Formula & Symmetry & System & Theory & Remark & Result & lab value \\
\hline
rutile magnesium fluoride & - & - & r²SCAN0 & - & orientation-averaged shear modulus G 57.8 GPa; aggregate Young's modulus 148 GPa; isotropic Poisson ratio ν 0.277; C11 151 GPa; C12 100 GPa; C13 68.4 GPa & shear modulus = 54.7 GPa (298 K, ultrasonic pulse superposition), Young's modulus = 138 GPa (298 K), Poisson's ratio = 0.269, C11 = 137 GPa (tetragonal, single crystal, 298 K), C12 = 88 GPa (single crystal), C13 = 61.5 GPa (tetragonal, single crystal, 298 K) \\
monoclinic lanthanum vanadate & - & - & DFT-PBEsol & - & average volume per atom 13.6 A^3/atom & volume = 13.90 Å³/atom (293 K, diffraction) \\
hexagonal perovskite Ba5Nb4O15 & - & - & hybrid DFT (HSE06) & - & ΔHf -3.02 eV per atom & - \\
Ru3Sn7 & Im-3m, cubic & - & DFT-PBE & - & ΔHf -0.18 eV per atom & - \\
A15 Cr3Ga & Pm-3n & - & OFR2 & - & lattice constant a 4.541 Å & a = 4.645 Å (Cr3Si type) \\
hexagonal niobium disilicide & - & - & hybrid DFT (HSE06) & - & average volume per atom 14.4 A^3/atom & volume = 14.60 Å³/atom (diffraction) \\
cadmium chloride & R-3m, rhombohedral & - & revPBE & it relaxed far from the starting structure; the highest of several in any direction & LO phonon frequency at Γ 213 cm-1 & - \\
layered lithium cobalt oxide & R-3m, rhombohedral & - & PBE+U & - & orientation-averaged shear modulus G 87.5 GPa; aggregate Young's modulus 219 GPa; isotropic Poisson ratio ν 0.252; C11 355 GPa; C12 95.6 GPa; C13 60.9 GPa & shear modulus = 80 GPa (pulse-echo ultrasound), Young's modulus = 198 GPa (pulse-echo ultrasound), Poisson's ratio = 0.24 (pulse-echo ultrasound) \\
rutile tin dioxide & - & - & PBE0 & - & orientation-averaged shear modulus G 101 GPa; aggregate Young's modulus 262 GPa; isotropic Poisson ratio ν 0.294; C11 260 GPa; C12 176 GPa; C13 157 GPa & shear modulus = 101.8 GPa (single crystal, average of measured elastic constants), Young's modulus = 263 GPa (298 K), Poisson's ratio = 0.29 (298 K), C11 = 261.7 GPa (cassiterite (rutile structure), 298 K), C12 = 177.2 GPa (cassiterite (rutile structure), 298 K), C13 = 155.5 GPa (single crystal) \\
half-Heusler TiCoSn & - & - & B3LYP & - & m_spin(Ti) 0.35 μB; m_spin(Co) 1.78 μB & - \\
thortveitite-type Mn2P2O7 & C2/m & - & PBE+D3 & D3 may have made this false & ΔHf -2.02 eV per atom & - \\
CaSnSiO5 & C2/c, monoclinic & geometry: r2SCAN & RPA & Reuss's bound; only a stand-in for this quantity & bulk modulus B0 123 GPa & - \\